Computed values

compound, space group, case, lab value, method, remark, result
ordered Ge0.25Si0.75, P3m1, "neutral vacant Si site (VSi) (site 7 of 9), Si-rich limit, 36-atom supercell", -, PBEsol, doubtful, defect formation enthalpy ΔH_f 3.25 eV
Ag3LiLa2, R-3m, -, -, PBEsol, -, average volume per atom 21.9 Å3/atom
AlNiPdMn, P4mm, -, -, PBEsol, -, electronic DOS in a window of about ±0.2 eV centered on the Fermi energy 0.541 states/eV per atom; mean Fermi velocity ⟨v_F⟩ 4.866 10⁵ m/s; spin polarisation of the electronic states near the Fermi level -28.00 %; largest single-site spin moment (m_max) 3.690 Bohr magnetons
ZnSiN2, R3m, "(11-20) surface, 9.3 Å film", -, PBE+D3, -, IP 5.40 eV
In3TiO6, R3, -, -, revPBE, -, largest single-site spin moment (m_max) 0.393 Bohr magnetons
Mo2WC3, P-6m2, -, -, MACE-MPA-0 (machine-learned potential), -, average volume per atom 10.3 Å3/atom
Zn2Mg2CoO5, Imm2, -, -, PBE, -, net spin moment 0.30 μB/atom
MoW2Si6(001), C2/m, 8.9-Å-thick slab, -, PBE, -, nearest-neighbor distance averaged over all atoms 2.532 Å; film thickness measured between the outermost atomic centers 8.083 Å; minimum nearest-neighbour distance 2.454 Å
ZnO (zinc oxide), P4_2/mnm, "neutral Li at an interstitial site (Li_{i}), vs. pure elements, 32 atoms/cell", -, MACE-MPA-0 (machine-learned potential), -, defect formation enthalpy ΔH_f -0.59 eV
ordered GaP0.5Sb0.5, P3m1, -, -, r2SCAN, -, unit cell dimension a 4.081 Å; c-axis length 6.764 Å; D_calc 4.974 g cm⁻³; nearest-neighbor distance averaged over all atoms 2.442 Å; minimum nearest-neighbour distance 2.368 Å
In3PAs2, P3m1, "neutral vacant In site (VIn) (next to 1 As and 3 P), 24 atoms per supercell", -, PBE, -, average displacement of first-nearest-neighbor atoms away from the defect site -0.184 Å; largest host-atom relaxation distance 0.371 Å
Al2Ga2InAs5(11-20), R3m, 6.1-Å-thick slab, -, PBEsol, -, computed VBM–CBM gap 0.23 eV
GeSi2N4, Pm, "neutral vacant N site (VN) (site 7 of 8), 28 atoms per supercell", -, HSE06, -, computed maximum bandgap in the neighbourhood of the Fermi energy 1.779 eV; computed energy separation between the highest filled and lowest empty states 0.000 eV
ordered Hf0.5Zr0.5O2(100), Pmmn, 5.4-Å-thick slab, -, HSE06@PBE, -, EA 1.64 eV
rutile-type silica, -, -, "optical gap 8.75 eV (single crystal, 290 K, optical absorption threshold)", HSE06, -, computed maximum bandgap in the neighbourhood of the Fermi energy 7.676 eV; computed energy separation between the highest filled and lowest empty states 7.676 eV
SrZnO2 (strontium zinc oxide), Pnma, "(001) surface, 5.6-Å-thick slab", -, PET-OMat-S+D3(BJ) (machine-learned potential), -, surface energy per unit area 1.06 J m⁻²
WSiC2, P3m1, -, -, PET-OMat-S (machine-learned potential), -, formation enthalpy 0.20 eV atom⁻¹
Ag10P2S8I3Cl, Cm, -, -, PBE, -, CBM effective mass 0.21 m_e
TiPtSe2Te2, P-3m1, "Br substituting for Te, 25% Br", -, r2SCAN, -, electronic DOS in a window of about ±0.4 eV centered on the Fermi energy 0.608 states/eV per atom; spin polarisation of the electronic states near the Fermi level 20.68 %; total spin magnetic moment of the cell 0.596 Bohr magnetons; largest single-site spin moment (m_max) 0.314 Bohr magnetons
Ca2N (dicalcium nitride), -, "(11-20)-oriented slab, thickness ≈ 9 Å, Ba substituted for the outermost Ca", -, r2SCAN, -, electronic DOS in a window of about ±0.2 eV centered on the Fermi energy 0.334 states/eV per atom
lonsdaleite germanium, -, "neutral vacancy (VGe), vs. pure elements, 48 atoms/cell", Ge (Fd-3m): vacancy formation energy 192.9 kJ/mol, SevenNet-0 (machine-learned potential), -, defect formation enthalpy ΔH_f 1.01 eV
WSSe, Imm2, "sheet, 1 layer", -, PET-OMAD-S+D3(BJ) (machine-learned potential), -, cleavage energy 0.92 J m⁻²
Na3VO4 (sodium orthovanadate), I-42m, "substitutional Ti impurity at the vanadium site (Ti_{V}), 1 out of 4", -, r2SCAN, -, energy of substitution 1.73 eV
MnFe7N2, P4/mmm, "neutral N vacancy, 40-atom cell, from the pure elements", -, MACE-MPA-0 (machine-learned potential), -, defect formation enthalpy ΔH_f 1.04 eV